Experiment gives CuSO4 (Pnma) a formation enthalpy of -771.4 kJ/mol, or -1.333 eV/atom (298 K). chalcocyanite (CuSO4) was studied in HSE06, where its heat of formation equals -1.21 eV/atom.
When CuCl (F-43m) is measured, the formation enthalpy is -137.2 kJ/mol. Within revTPSS, nantokite (CuCl) is found to have a heat of formation of -0.19 eV/atom.
Experimentally, MnF2 (P42/mnm) has a formation enthalpy of -190 kcal/mol, or -2.75 eV/atom (298 K). rutile-type MnF2 was studied in GGA-PBEsol, where its heat of formation equals -2.22 eV/atom.
alpha-AgGaO2 (R-3m) was studied in r2SCANh, where its heat of formation equals -1.43 eV/atom.
Measurements on Mg3Bi2 (P-3m1) find a formation enthalpy of -150 kJ/mol (298 K, thermochemical tables). Within vdW-DF3-opt2, α-Mg3Bi2 is found to have a heat of formation of -0.25 eV/atom.
LiYbW2O8 (P2/c) was studied in LDA, where its heat of formation equals -2.71 eV/atom.
La4Ni3O10 (Cmce) was studied in GGA-PBE, where its heat of formation equals -2.34 eV/atom.
Within GGA-PBEsol, Er2CdS4 (Fd-3m) is found to have a heat of formation of -1.69 eV/atom.
Hf2InC MAX phase was studied in r2SCAN+D3, where its heat of formation equals -0.84 eV/atom.
In experiments on SnS (Pnma), the formation enthalpy is -100 kJ/mol (298 K). Within revPBE+D3, alpha-SnS is found to have a heat of formation of -0.55 eV/atom.
La3LuSe6 (Pnnm) was studied in revPBE+D3, where its heat of formation equals -2.05 eV/atom.
Measurements on U3Si (I4/mcm) find a formation enthalpy of -22 kcal/mol (298 K). Within GGA-PBE, tetragonal U3Si is found to have a heat of formation of -0.25 eV/atom.
Within LAK, HgIn2Te4 (I-42m) is found to have a heat of formation of -0.39 eV/atom.
Hg3AsS4Cl (P6_3mc) was studied in GGA-PBE, where its heat of formation equals -0.24 eV/atom.
Experiment gives LiBH4 (Pnma) a formation enthalpy of -190.8 kJ/mol (298 K). Within r2SCAN+D3, LiBH4 (Pnma) is found to have a heat of formation of -0.38 eV/atom.
Within GGA-PBEsol, BaPd(IO3)4 (P1) is found to have a heat of formation of -0.77 eV/atom.
orthopyroxene-type MnGeO3 was studied in vdW-DF2, where its heat of formation equals -1.72 eV/atom.
Within revPBE+D3, magnetoplumbite-type BaFe12O19 (remark: D3 may have made this false) is found to have a heat of formation of -1.34 eV/atom.
Measurements on HgTe (F-43m) find a formation enthalpy of -33.9 kJ/mol, or -0.176 eV/atom (298 K). Within PBE+D3, HgTe (F-43m) is found to have a heat of formation of -0.09 eV/atom.
Within r2SCAN0, Cs2HgSn3Se8 (P2_12_12_1) is found to have a heat of formation of -0.78 eV/atom.
Measurements on ZrB2 (P6/mmm) find a formation enthalpy of -78 kcal/mol (C32, 298 K). Within HSE06+D3, AlB2-type ZrB2 is found to have a heat of formation of -1.21 eV/atom.
Experimentally, SrPbO3 (Pnma) has a formation enthalpy of -949.4 kJ/mol (powder, 298.15 K, isoperibol solution calorimetry in 6M HCl). orthorhombic SrPbO3 was studied in vdW-DF3-opt2, where its heat of formation equals -1.92 eV/atom.
In the lab, Ir2S3 (Pbcn) shows a formation enthalpy of -245 kJ/mol (orthorhombic). Within OFR2, Ir2S3 (Pbcn) is found to have a heat of formation of -0.45 eV/atom.
When GeTe (R3m) is measured, the formation enthalpy is -49.6 kJ/mol (at 298 K). Within revPBE, cubic GeTe (Fm-3m) is found to have a heat of formation of -0.06 eV/atom.